Computed values

DFT-r2SCAN run on RbBiO2 (R-3m) finished: volume = 19 Å³/atom
r2SCAN+rVV10 run on Mo2O6·H2O (P-1) finished: volume = 11 Å³/atom
DFT-HSE06 run on K₃PtH₆ (P3̄m1) finished: volume = 22 Å³/atom
DFT-r2SCAN run on Mg₃Rh₅B₂ (P4/mbm) finished: volume = 13 Å³/atom
DFT-r2SCAN run on CaTiOF₄ (C2/c) finished: volume = 14 Å³/atom
DFT-r2SCAN run on Sr₂RuIr₃ (R3̄m) finished: volume = 19 Å³/atom
DFT-PBEsol run on SrGa7P (I4mm) finished: volume = 19 Å³/atom
DFT-r2SCAN run on Li5OsIrSi3 (R3m) finished: volume = 14 Å³/atom
r2SCAN+rVV10 run on PdP₈ (C2/m) finished: volume = 19 Å³/atom
DFT-r2SCAN run on PbP (R3m) finished: volume = 30 Å³/atom
DFT-r2SCAN run on NaNbN2 (R-3m) finished: volume = 12 Å³/atom
r2SCAN+D4 run on demicheleite-(Br) (bismuth sulfide bromide) (Pnma) finished: volume = 28 Å³/atom; vs observed: volume 26.00 Å³/atom (diffraction)
DFT-r2SCAN run on PdAuPb2 (P-3m1) finished: volume = 24 Å³/atom
DFT-r2SCAN run on Cs4ThO4 (C2/m) finished: volume = 26 Å³/atom
DFT-r2SCAN run on PtZn₃P₂ (P4̄m2) finished: volume = 16 Å³/atom
DFT-r2SCAN run on HfTc₂Si (Fm3̄m) finished: volume = 15 Å³/atom